[r²SCAN] C1 La1 O1 in C2/m: computed lowest direct bandgap = 3.39 eV
[HSE06] GaGeTe in R-3m: computed lowest direct bandgap = 0.91 eV
[HSE06+D3] Ag2 Hg1 I2 S1 in Cmc21: computed lowest direct bandgap = 2.39 eV, computed fundamental gap including spin–orbit effects = 2.24 eV, ρ = 6.51 g/cm3, decomposition energy ΔEd (compound minus competing phases) = 4 meV per atom [experimental value: Ag2 Hg1 I2 S1 (orthorhombic): density 6.35 g/cm³ (X-ray density)]
[HSE06] Zn5Se4S in I-4: computed lowest direct bandgap = 2.58 eV, computed fundamental gap including spin–orbit effects = 2.46 eV [experimental value: ZnS0.2Se0.8 (P63mc): band gap 2.84 eV (nanostructure, UV-vis absorption edge)]
[HSE06] Al1 Sb3 Sr3 in Cmce: computed lowest direct bandgap = 1.03 eV [experimental value: band gap 0.7 eV]
[HSE06] Ba3ZnO4 in Pnma: computed lowest direct bandgap = 4.35 eV
[HSE06] Bi5 O15 Ta3 in Pnc2: computed lowest direct bandgap = 2.81 eV
[HSE06] Hg1 Mg1 S2 in I-42d: computed lowest direct bandgap = 2.31 eV
[r²SCANh] Rb1 Sb1 Se2 in C2/c: computed lowest direct bandgap = 2.27 eV, computed fundamental gap including spin–orbit effects = 2.14 eV, ρ = 4.11 g/cm3, decomposition energy ΔEd (compound minus competing phases) = -14 meV per atom
[HSE06] Ag1 As1 Ga2 Se2 in I-4m2: computed lowest direct bandgap = 0.87 eV, computed fundamental gap including spin–orbit effects = 0.78 eV
[HSE06] Te4 V1 in P4/mcc: computed lowest direct bandgap = 0.64 eV
[HSE06] Hg3 S2 Se1 in Cc: computed lowest direct bandgap = 0.17 eV, computed fundamental gap including spin–orbit effects = 0.14 eV
[HSE06] K2 Se2 Te1 in Cmc21: computed lowest direct bandgap = 1.47 eV
[r²SCAN+rVV10] AgInSeS in I212121: computed lowest direct bandgap = 0.42 eV
[r²SCANh] Bi1 In1 S2 in P21/m: computed lowest direct bandgap = 0.45 eV, ρ = 6.02 g/cm3, decomposition energy ΔEd (compound minus competing phases) = 21 meV per atom
[HSE06] KInTe2 in I4/mcm: computed lowest direct bandgap = 1.99 eV
[HSE06] As3 Ba3 Nb1 O1 in Pnma: computed lowest direct bandgap = 1.65 eV, computed fundamental gap including spin–orbit effects = 1.58 eV, ρ = 4.83 g/cm3, decomposition energy ΔEd (compound minus competing phases) = -57 meV per atom
[HSE06] Cr3 Li1 O8 in Pnnm: computed lowest direct bandgap = 3.32 eV, ρ = 3.37 g/cm3, decomposition energy ΔEd (compound minus competing phases) = 55 meV per atom
[HSE06] Cu2 Se4 Sn1 Sr1 in I-4: computed lowest direct bandgap = 0.86 eV, computed fundamental gap including spin–orbit effects = 0.79 eV
[HSE06+D3] F4 Mg1 Sn1 in C2: computed lowest direct bandgap = 4.56 eV, computed fundamental gap including spin–orbit effects = 4.49 eV, ρ = 4.36 g/cm3, decomposition energy ΔEd (compound minus competing phases) = 46 meV per atom
[r²SCANh] As2 Cs2 Pd1 in Cmcm: computed lowest direct bandgap = 1.86 eV, computed fundamental gap including spin–orbit effects = 1.54 eV, ρ = 5.05 g/cm3, decomposition energy ΔEd (compound minus competing phases) = -98 meV per atom
[HSE06] cubic BaSnO3 in Pm-3m: computed lowest direct bandgap = 3.05 eV, ρ = 7.21 g/cm3, decomposition energy ΔEd (compound minus competing phases) = -27 meV per atom [experimental value: smallest direct gap 3.57 eV (cubic perovskite, single crystal, 300 K, STEM-EELS), density 7.24 g/cm³]
[HSE06] As8 Ni1 S7 Si8 in P1: computed lowest direct bandgap = 1.06 eV
[HSE06] Ga2Ti2O7 in P21/c: computed lowest direct bandgap = 5.07 eV, computed fundamental gap including spin–orbit effects = 5.03 eV
[HSE06] Cs2AgVS4 in Fddd: computed lowest direct bandgap = 2.60 eV
[HSE06] Br12 Co1 Sc7 in R-3: computed lowest direct bandgap = 0.75 eV, computed fundamental gap including spin–orbit effects = 0.72 eV
[PBE0] scheelite-type CaZnF4: computed lowest direct bandgap = 8.39 eV, ρ = 3.87 g/cm3, decomposition energy ΔEd (compound minus competing phases) = 7 meV per atom
[HSE06] AgGa3(NO2)4(NO3)16 in P1: computed lowest direct bandgap = 1.64 eV
[HSE06] SnO2 in Pbcn: computed lowest direct bandgap = 3.02 eV, computed fundamental gap including spin–orbit effects = 3.02 eV [experimental value: SnO2 (P42/mnm): band gap 3.6 eV (300 K, optical), band gap 3.59 eV]
[HSE06] Sr2Al(CO3)F5 in P21/c: computed lowest direct bandgap = 7.45 eV, computed fundamental gap including spin–orbit effects = 7.45 eV, ρ = 3.79 g/cm3, decomposition energy ΔEd (compound minus competing phases) = -22 meV per atom [experimental value: density 3.86 g/cm³ (stenonite, monoclinic)]
[HSE06] S1 Se1 Y1 in Immm: computed lowest direct bandgap = 1.64 eV, computed fundamental gap including spin–orbit effects = 1.22 eV
[r²SCAN+rVV10] LaGaTe2 in P21/m: computed lowest direct bandgap = 1.31 eV